Compound  Symmetry  Case  Theory  Remark  Result  lab value
CaF2  Fm-3m  -  PET-OMat-S (machine-learned potential)  -  mean atomic volume 14.0 Å^3/atom  volume 13.59 Å³/atom (298 K, diffraction)
(010) titanium monosilicide surface  Cmmm, No. 65  10.3 Å thick  GGA-PBEsol  -  DOS near EF (about ±0.2 eV) 0.740 states/eV per atom  -
AgAl  R-3m  -  LDA+SOC  doubtful  DOS near EF (about ±0.4 eV) 0.351 states/eV per atom  -
(101) L10 GaMn surface  -  8.7 Å thick  PBE+rVV10L  -  DOS near EF (about ±0.2 eV) 0.681 states/eV per atom; spin polarization P close to the Fermi level -29.13 %; highest spin magnetic moment among all atomic sites 3.090 Bohr magnetons  -
manganese iron oxide (Mn2FeO6)  Cmce, No. 64  atomically thin sheet, 2 ML  PBE+D3(BJ)  not the ground state  workfunction 7.25 eV  -
gallium aluminum nitride (GaAlN2)  -  film with its surfaces parallel to the (100) planes, ~10 Å thick ({11-20} of the parent hexagonal lattice), outermost Al replaced by Sb  GGA-PBE  -  E_vac − E_CBM 2.93 eV  -
magnesium zinc selenide (MgZnSe2)  P3m1, No. 156  (11-20)-oriented surface, 6.1 Å thick  HSE06@PBE  -  calculated lowest direct bandgap 3.464 eV  -
potassium sodium chloride (K2NaCl3)  P-3m1, No. 164  Hg at the Na position, substitution level 1/4  revPBE  doubtful: a missing or small moment may come from starting with too little spin, or none  total magnetization of the cell 0.000 Bohr magnetons; highest spin magnetic moment among all atomic sites 0.000 Bohr magnetons  -
alpha-titanium(III) chloride  R-3, No. 148  atomically thin sheet, 1-layer-thick film  SevenNet-l3i5 (machine-learned potential)  doubtful: it includes the strain energy of another functional's geometry  formation energy -1.64 eV atom⁻¹  -
(001) indium surface  Cmce, No. 64  5.1 Å thick  PBE+D3(BJ)  doubtful  DOS near EF (about ±0.2 eV) 0.536 states/eV per atom  -
rhenium nitride (Re2N)  P63/mmc, No. 194  (10-10)-oriented surface, 9.9 Å thick  GGA-PBE  -  workfunction 5.24 eV  -
Fe2O3  R-3c  -  HSE06  -  total magnetic moment per atom 0.40 Bohr magnetons per atom  Fe2O3 (maghemite (γ)): saturation moment per atom 0.486 μB (0 K)